{"formula": "tetragonal Ag₂CuPS₄", "sg": "I-4", "case": "(100) slab, 5.5 Å film", "xc": "r2SCAN", "computed smallest direct gap [eV]": 2.160}
{"formula": "rhombohedral Sb₂SSe₂", "sg": "R3m", "case": "nanosheet, 1 layer", "xc": "HSE03", "computed smallest direct gap [eV]": 1.300, "experiment": "Sb2SSe2 (alloy, Pnma): band gap = 1.25 eV (nanostructure, optical absorption)"}